{"compound": "triclinic Rb₄SnO₄", "space_group": "P-1", "system": "electron carriers", "method": "r2SCAN + spin-orbit coupling", "S at carrier concentration 1e+18 cm⁻³ and T = 300 K [μV/K]": -383, "S at carrier concentration 1e+19 cm⁻³ and T = 300 K [μV/K]": -194, "S at carrier concentration 1e+20 cm⁻³ and T = 300 K [μV/K]": -59}
{"compound": "cubic Cu₆SnWSe₈", "space_group": "F-43m", "method": "r2SCAN", "remark": "signs depend on the cell's orientation", "d14 [pC/N]": -1.0}
{"compound": "hexagonal Ba₂Zn₂Sb₂O", "space_group": "P6₃/mmc", "method": "r2SCAN + spin-orbit coupling", "remark": "The undoped crystal's own electrons and holes change the coefficient by 10 μV/K or more up to 10¹⁹ per cm³ at 900 K, and the second set's often at heavier doping and lower temperature too. Those values hang on the gap, and on giving electrons and holes the same relaxation time. r2SCAN usually makes a gap too narrow. HSE06 gives these bands a gap of 0.85 eV", "n_i at 600 K [cm^-3]": 5e+16, "n_i at 900 K [cm^-3]": 8.7e+17}
{"compound": "hexagonal ordered WSe₀.₅S₁.₅", "space_group": "P-6m2", "system": "electron carriers", "method": "r2SCAN + spin-orbit coupling", "remark": "The undoped crystal's own electrons and holes change the coefficient by 10 μV/K or more up to 10¹⁸ per cm³ at 900 K, and the second set's often at heavier doping and lower temperature too. Those values hang on the gap, and on giving electrons and holes the same relaxation time. r2SCAN usually makes a gap too narrow. HSE06 gives these bands a gap of 1.14 eV", "S at carrier concentration 1e+18 cm⁻³ and T = 300 K [μV/K]": -564, "S at carrier concentration 1e+19 cm⁻³ and T = 300 K [μV/K]": -368, "S at carrier concentration 1e+20 cm⁻³ and T = 300 K [μV/K]": -184, "S at carrier concentration 1e+21 cm⁻³ and T = 300 K [μV/K]": -59}
{"compound": "orthorhombic BiO₂ (dibismuth tetroxide)", "space_group": "Pnna", "method": "r2SCAN", "theoretical bandgap energy [eV]": 1.56, "measured": "BiO2 (C2/c): optical gap 2.0 eV (at an unstated temperature)"}
{"compound": "tetragonal Y₂TiMoO₈", "space_group": "I-4", "system": "electron carriers", "method": "HSE06 + spin-orbit coupling", "S at carrier concentration 1e+18 cm⁻³ and T = 300 K [μV/K]": -689, "S at carrier concentration 1e+19 cm⁻³ and T = 300 K [μV/K]": -490, "S at carrier concentration 1e+20 cm⁻³ and T = 300 K [μV/K]": -293, "S at carrier concentration 1e+21 cm⁻³ and T = 300 K [μV/K]": -109}
{"compound": "monoclinic Cu₂CdGeTeS₃", "space_group": "Cm", "system": "hole transport", "method": "HSE06 + spin-orbit coupling", "S at carrier concentration 1e+18 cm⁻³ and T = 600 K [μV/K]": 650, "S at carrier concentration 1e+19 cm⁻³ and T = 600 K [μV/K]": 453, "S at carrier concentration 1e+20 cm⁻³ and T = 600 K [μV/K]": 267, "S at carrier concentration 1e+21 cm⁻³ and T = 600 K [μV/K]": 112}
{"compound": "rhombohedral AgCoS₂", "space_group": "R-3m", "system": "electron carriers", "method": "r2SCAN + spin-orbit coupling", "remark": "The undoped crystal's own electrons and holes change the coefficient by 10 μV/K or more up to 10¹⁸ per cm³ at 600 K and up to 10¹⁹ at 900 K, and the second set's often at heavier doping and lower temperature too. Those values hang on the gap, and on giving electrons and holes the same relaxation time. r2SCAN usually makes a gap too narrow. HSE06 gives these bands a gap of 1.23 eV", "S at carrier concentration 1e+18 cm⁻³ and T = 300 K [μV/K]": -550, "S at carrier concentration 1e+19 cm⁻³ and T = 300 K [μV/K]": -353, "S at carrier concentration 1e+20 cm⁻³ and T = 300 K [μV/K]": -169, "S at carrier concentration 1e+21 cm⁻³ and T = 300 K [μV/K]": -55}
{"compound": "orthorhombic Ba₅P₂O₂", "space_group": "Ima2", "method": "r2SCAN+rVV10", "d_NN(Ba–O) [Å]": 2.49, "d_NN(Ba–P) [Å]": 3.19}
{"compound": "monoclinic FeTh₂S₅", "space_group": "C2/c", "system": "calculated at 600 K", "method": "r2SCAN", "κ_L [W m⁻¹ K⁻¹]": 1.1, "κ_L (isotopically pure) [W m⁻¹ K⁻¹]": 1.1, "κ_L at 100 nm grain size [W m⁻¹ K⁻¹]": 0.93, "phononic thermal diffusivity [mm²/s]": 0.58, "volumetric specific heat at constant volume [MJ/(m³ K)]": 1.88, "anharmonic phonon line width in % of frequency (heat-capacity-weighted average)": 6.8}
{"compound": "monoclinic In(TeO₃)F", "space_group": "P2₁/c", "system": "electron carriers", "method": "HSE06 + spin-orbit coupling", "S at carrier concentration 1e+18 cm⁻³ and T = 300 K [μV/K]": -592, "S at carrier concentration 1e+19 cm⁻³ and T = 300 K [μV/K]": -395, "S at carrier concentration 1e+20 cm⁻³ and T = 300 K [μV/K]": -206, "S at carrier concentration 1e+21 cm⁻³ and T = 300 K [μV/K]": -56}
{"compound": "orthorhombic TiNiGe", "space_group": "Pnma", "system": "electron carriers", "method": "r2SCAN + spin-orbit coupling", "remark": "The undoped crystal's own electrons and holes change the coefficient by 10 μV/K or more up to 10²⁰ per cm³ at 300 K, up to 10²¹ at 600 K and up to 10²¹ at 900 K, and the second set's often at heavier doping and lower temperature too. Those values hang on the overlap, and on giving electrons and holes the same relaxation time. HSE06 gives these bands no gap", "maximum power factor divided by relaxation time at room temperature [×10¹⁰ W/(m K² s)]": 6.9, "maximum power factor divided by relaxation time at 600 K [×10¹⁰ W/(m K² s)]": 18, "maximum power factor divided by relaxation time at 900 K [×10¹⁰ W/(m K² s)]": 16}
{"compound": "orthorhombic Ag₂SnTeS₂", "space_group": "Cmc2₁", "method": "r2SCAN+rVV10 and r2SCAN", "remark": "signs depend on the cell's orientation", "piezoelectric stress coefficient e15 [C/m2]": -0.09, "piezoelectric stress coefficient e24 [C/m2]": -0.16, "piezoelectric stress coefficient e31 [C/m2]": -0.19, "piezoelectric stress coefficient e32 [C/m2]": -0.28, "piezoelectric stress coefficient e33 [C/m2]": 0.24}
{"compound": "rhombohedral CaZn₃(CO₃)₄", "space_group": "R32", "system": "electron carriers", "method": "r2SCAN + spin-orbit coupling", "S at carrier concentration 1e+18 cm⁻³ and T = 600 K [μV/K]": -654, "S at carrier concentration 1e+19 cm⁻³ and T = 600 K [μV/K]": -456, "S at carrier concentration 1e+20 cm⁻³ and T = 600 K [μV/K]": -262, "S at carrier concentration 1e+21 cm⁻³ and T = 600 K [μV/K]": -100}
{"compound": "WC-type molybdenum monocarbide", "system": "C(1s) photoemission peak, reference: graphite, in space group 194", "method": "r2SCAN", "binding energy E_B (E_F = 0) [eV]": 282.26, "core-level shift (CLS) [eV]": -2.14, "core-level shift excluding final-state screening [eV]": -0.87, "final-state part of the XPS binding energy shift [eV]": -1.27}
{"compound": "CaZn7O8", "space_group": "P3m1", "method": "r2SCAN", "remark": "signs depend on the cell's orientation", "d15 [pC/N]": -14.4, "d22 [pC/N]": -1.4, "d31 [pC/N]": -7.5, "d33 [pC/N]": 16.2}
{"compound": "tetragonal Hf₅Te₄", "space_group": "I4/m", "method": "r2SCAN", "a-axis CTE at room temperature [ppm/°C]": 9.9, "axial thermal expansivity (1/b)(db/dT) at room temperature [ppm/°C]": 9.9, "axial thermal expansivity α_c at room temperature [ppm/°C]": 13.2}
{"compound": "orthorhombic Zr₃WN₆", "space_group": "Cmc2₁", "method": "r2SCAN", "band center of the strongest IR absorption [cm⁻¹]": 356, "IR intensity of the most intense mode [km/mol]": 2830, "total integrated IR intensity [km/mol]": 18543, "ω_LO,max [cm⁻¹]": 946}
{"compound": "monoclinic AgInW₂O₈ (silver indium tungsten oxide)", "space_group": "P2/c", "method": "r2SCAN", "rms displacement u_rms of Ag along [100] at T = 298 K [Å]": 0.091, "root mean square displacement (RMSD) of Ag along the crystallographic b axis at 298 K [Å]": 0.127, "rms displacement of Ag along c at 298 K [Å]": 0.120, "rms displacement u_rms of In along [100] at T = 298 K [Å]": 0.075, "root mean square displacement (RMSD) of In along the crystallographic b axis at 298 K [Å]": 0.079, "rms displacement of In along c at 298 K [Å]": 0.070}
{"compound": "urusovite (CuAlO(AsO₄))", "system": "calculated at 600 K", "method": "r2SCAN", "cubic force at classical thermal amplitudes (% of harmonic)": 21, "4ph percentage of the scattering rate of heat-carrying modes": 20, "100 × κ_C/(κ_P + κ_C)": 19}
{"compound": "rhombohedral ScInS₂", "space_group": "R3m", "method": "r2SCAN", "remark": "without LO-TO splitting", "maximum zone-center phonon frequency (no LO-TO splitting) [cm⁻¹]": 314}
{"compound": "monoclinic Ba₃Sc₂Bi₄", "space_group": "C2/m", "method": "r2SCAN+rVV10", "rms displacement u_rms of Ba along [100] at T = 298 K [Å]": 0.126, "root mean square displacement (RMSD) of Ba along the crystallographic b axis at 298 K [Å]": 0.124, "rms displacement of Ba along c at 298 K [Å]": 0.131, "rms displacement u_rms of Sc along [100] at T = 298 K [Å]": 0.114, "root mean square displacement (RMSD) of Sc along the crystallographic b axis at 298 K [Å]": 0.115, "rms displacement of Sc along c at 298 K [Å]": 0.127}
{"compound": "monoclinic Ba₃HfV₂O₉", "space_group": "C2", "system": "calculated at 300 K", "method": "r2SCAN+U", "phonon frequency at 50% of cumulative κ_lat (grain size 100 nm) [cm⁻¹]": 74, "phonon frequency at 90% of cumulative κ_lat (grain size 100 nm) [cm⁻¹]": 252}
{"compound": "orthorhombic Cu₂OF₂", "space_group": "Ibam", "method": "r2SCAN", "remark": "has imaginary modes; may be too low, without LO-TO splitting", "largest phonon frequency in the Brillouin zone [cm⁻¹]": 638}